DFT results

- rhombohedral Mg2 O6 Sb1 Y1 [R3], fixed YCd2SbO6 cell: r2SCAN+D3(BJ) total (electronic + ionic) dielectric constant 16.5
- L12 TaRh3: BEEF-vdW atomic volume 14.9 Å^3/atom; vs experiment: volume = 14.38 Å³/atom (diffraction)
- HfMo3N4 [Pm-3m]: DFT-HSE06 calculated electronic band gap 0.00 eV
- monoclinic ordered Mg0.5Zn0.5Se0.25Te0.75 [Cm]: DFT-r2SCAN average Se-site bond length (4 nearest neighbors) 2.569 Å
- hexagonal Al5 Mg1 [P-6m2]: DFT-r2SCAN calculated electronic band gap 0.00 eV
- Zr2Nb4C3 [P-3m1]: DFT-r2SCAN atomic volume 15.0 Å^3/atom
- rhombohedral Ag1 Br6 Na1 Sn2 [R3]: SevenNet-0 (machine-learned potential) atomic volume 34.3 Å^3/atom
- Ti6AlSi [P-6m2]: OFR2 (remark: doubtful: it includes the strain energy of another functional's geometry) formation enthalpy -0.37 eV/atom
- trigonal H2 La2 S1 Se1 [P-3m1]: HISS+SOC calculated direct band gap 3.401 eV
- monoclinic LiFeO2 (lithium iron dioxide) [C2/m]: MACE-MPA-0 (machine-learned potential) atomic volume 9.8 Å^3/atom
- rhombohedral O6 Sc2 Sn1 Sr1 [R3]: DFT-PBEsol (remark: doubtful) harmonic average of the effective mass of holes over crystal directions 2.324 m_0
- monoclinic ordered Sr0.5Ca0.5O2 [C2]: WC CBM effective mass 1.15 m_0
- Sn3SiO8 [Cmmm]: DFT-r2SCAN (remark: without LO-TO splitting) highest-frequency Γ mode without LO–TO splitting 814 cm^-1
- MgCdZn3Se5 [Imm2]: DFT-PBEsol calculated electronic band gap 1.16 eV
- hexagonal Ba1 Ca1 O1 S1 [P6_3mc]: DFT-HSE06 calculated direct band gap 4.575 eV
- orthorhombic Ag1 La1 Se3 Sr1 [Cmcm]: DFT-PBEsol harmonic average of the effective mass of holes over crystal directions 0.488 m_0
- InAlAsSb [Pmm2]: AM05 atomic volume 28.7 Å^3/atom
- trigonal Ca2 I6 Mn1 [P-31m]: HLE17 magnetic moment 0.56 μB per atom
- tetragonal Ag1 Ga1 Ta1 [P4/nmm]: DFT-PBEsol (remark: without LO-TO splitting) highest-frequency Γ mode without LO–TO splitting 183 cm^-1
- tetragonal Ba1 P2 Ti2 [I4/mmm]: DFT-HSE06 formation enthalpy -1.15 eV/atom
- monoclinic Re3 S2 Se1 Te3 [Cm], 6 GPa: optB88-vdW calculated electronic band gap 0.00 eV
- tetragonal Pd1 Rh3 Y4 [P4/mmm]: rMS-RPBEl formation enthalpy -0.83 eV/atom
- trigonal Cd1 S2 Se1 Zn2 [P3m1]: N12 formation enthalpy -0.37 eV/atom
- Ta3Al5 [Cmmm]: GAM electronic density of states near the Fermi level (within about 0.2 eV) 0.493 states/eV per atom, G_VRH 84.54 GPa, E_VRH 215.5 GPa, ν_VRH 0.275, vL (polycrystal) 5.570 km/s, transverse sound velocity vt of the polycrystalline aggregate 3.104 km/s
- triclinic As2 Ba1 Ca8 P4 [P1]: DFT-r2SCAN vL (polycrystal) 5.029 km/s, transverse sound velocity vt of the polycrystalline aggregate 2.800 km/s, θD from the mean sound velocity 303.0 K
- Fe3CoPd2 [P4/mmm], on the lattice of Fe3CoNi2: DFT-r2SCAN magnetic moment 1.81 μB per atom
- half-Heusler TiIrAs [F-43m]: DFT-PBEsol lowest zone-center optical phonon frequency (negative if imaginary) 204.9 cm^-1, lattice thermal conductivity (κxx + κyy + κzz)/3 at room temperature 26.26 W/(m·K), κl,avg (300 K, no isotope scattering) 26.67 W/(m·K), linear birefringence (e-ray index minus o-ray index) 0.000
- AgCu5 [P4/mmm], at 10 GPa: rev-vdW-DF2 atomic volume 11.9 Å^3/atom
- orthorhombic B2 Ni1 Y1 [Amm2], uniaxially strained by +1.5% along [100]: DFT-PBEsol (remark: without LO-TO splitting) highest-frequency Γ mode without LO–TO splitting 1009 cm^-1
- GaAl2Sb3 [Imm2]: optB88-vdW formation enthalpy -0.25 eV/atom
- monoclinic Au1 Nb2 Ta2 [C2/m]: HISS electronic density of states near the Fermi level (within about 0.4 eV) 0.653 states/eV per atom, highest Gamma-point phonon wavenumber of the calculated cell 241.4 cm^-1
- tetragonal Ag5 Nb1 [P4/mmm]: DFT-PBEsol lowest zone-center optical phonon frequency (negative if imaginary) 56.12 cm^-1